First-principles data

compound & space group & system & theory & remark & result & lab value \\
\hline
ScRhAu2 & P4/mmm & -3% uniaxial strain along [110] & PBEsol & - & density of states within about 0.2 eV of the Fermi energy 0.121 states/eV per atom; uniaxial tensile stress (negative in compression) -7.049 GPa & - \\
Cu$_2$ZrSc & P4mm, #99 & - & PBEsol & - & lowest zone-center optical phonon frequency (negative if imaginary) 134.9 cm⁻¹ & - \\
BeMgGe$_2$P$_4$ & I-4, #82 & at the lattice parameters of MgBeSn$_2$P$_4$ & HSE06 & - & theoretical smallest direct gap 1.810 eV & - \\
YSc2In3S6 & C2/m & - & r2SCAN+rVV10 & - & theoretical smallest direct gap 1.334 eV & - \\
Cd$_2$AgCuBa$_2$S$_5$ & Cm, #8 & - & r2SCAN+D4 & - & harmonic mean of the directional hole effective masses 0.941 m₀; energy relative to the composition-weighted average of Ba$_2$Cu$_2$Cd$_2$S$_5$ and Ba$_2$Ag$_2$Cd$_2$S$_5$ in their C2/m forms 1.038 meV atom⁻¹ & - \\
InPdHf & P6$_3$/mmc, #194 & - & r2SCAN & - & ρ$_{ab}$ (phonon-limited, 300 K) 47.14 μΩ·cm; phonon contribution to the c-axis resistivity at 300 K 13.22 μΩ·cm; EPC constant λ 0.546; electronic mean free path ℓ at 300 K 4.893 nm & - \\
FeW$_3$ & Fm-3m, #225 & - & OFR2 & not the ground state & net spin moment 0.47 μB/atom & - \\
YLa$_3$C$_8$ & Immm, #71 & - & TPSS & - & theoretical energy band gap 0.00 eV & - \\
CaAgRhH6 & F-43m & - & optB88-vdW & - & V/N 9.7 Å³ per atom & - \\
Ge4SnSSe4 & R3m & - & PBEsol & - & unit cell dimension a 3.941 Å; c-axis lattice parameter 49.63 Å; mass density 5.650 g/cm3; mean nearest-neighbor separation 2.688 Å & - \\
Sc2SbBi & P63/mmc & - & rSCAN & doubtful: it includes the strain energy of another functional's geometry & E$_f$ -0.99 eV per atom & - \\
YDS & Fd-3m, #227 & - & HSE06 & - & mass density 5.209 g/cm3; mean nearest-neighbor separation 1.892 Å; unit cell dimension a 9.591 Å; mean bond length between the Y site and its 2 nearest neighbours 2.077 Å & Y2Si2O7 (keiviite, monoclinic, thortveitite group, C2/m): density = 4.05 g/cm³ \\
Ga$_3$B$_4$P$_7$ & I-4m2, #119 & at 3 gigapascals & PBEsol & without LO-TO splitting & highest phonon wavenumber at q = 0 (without LO–TO splitting) 727 cm⁻¹ & - \\
In$_3$CuY & Fmm2, #42 & - & HSE06 & - & density of states within about 0.4 eV of the Fermi energy 0.214 states/eV per atom & - \\
In5PAs3Sb & R3m & - & r2SCAN0 & - & theoretical smallest direct gap 0.584 eV & - \\
hcp scandium & P6$_3$/mmc, #194 & - & r2SCAN & - & ρ$_{ab}$ (phonon-limited, 300 K) 85.30 μΩ·cm; phonon contribution to the c-axis resistivity at 300 K 34.21 μΩ·cm; EPC constant λ 0.629; electronic mean free path ℓ at 300 K 1.868 nm & resistivity = 70.9 μΩ cm (in the basal plane, 295 K, handbook value), resistivity = 30 μΩ cm (hcp, along c, 298 K) \\
Al$_2$CuNaO$_4$ & R-3m, #166 & superlattice with a 1 + 1 repeat & PBEsol & - & median ħω of optical transitions 9.533 eV & - \\
CuCoMo$_6$ & Pm-3, #200 & - & PBEsol & - & density of states within about 0.2 eV of the Fermi energy 1.148 states/eV per atom; spin polarization around the Fermi energy -19.57 %; VRH shear modulus G 102.5 GPa; VRH Young's modulus 271.6 GPa; elastic stiffness coefficient c$_{11}$ 481.3 GPa; elastic stiffness coefficient c$_{12}$ 146.1 GPa & - \\
ScIn2AlO6 & C2/m & - & HSE12s & - & theoretical smallest direct gap 3.596 eV & - \\
gold(III) phosphate & C2/c, #15 & - & PBEsol & - & average electronic part of the relative permittivity 4.082; long-wavelength refractive index n$_∞$ averaged over polarisation directions 2.020 & - \\
AuV$_2$ & C2/m, #12 & ε_[001] = -2.4%, uniaxial & WC & - & V/N 14.4 Å³ per atom & - \\
Sn$_2$HfGeO$_8$ & Cmm2, #35 & - & PBEsol & - & lowest zone-center optical phonon frequency (negative if imaginary) 91.01 cm⁻¹; average electronic part of the relative permittivity 4.673; long-wavelength refractive index n$_∞$ averaged over polarisation directions 2.162 & - \\
Sc$_2$AgLiS$_4$ & I-4, #82 & - & PET-MAD-S 1.6 (machine-learned potential) & - & lowest zone-center optical phonon frequency (negative if imaginary) 53.45 cm⁻¹ & - \\
IrTi & Cmcm, #63 & - & r2SCAN & - & V/N 14.9 Å³ per atom & IrTi (P4/mmm): volume = 14.74 Å³/atom (diffraction) \\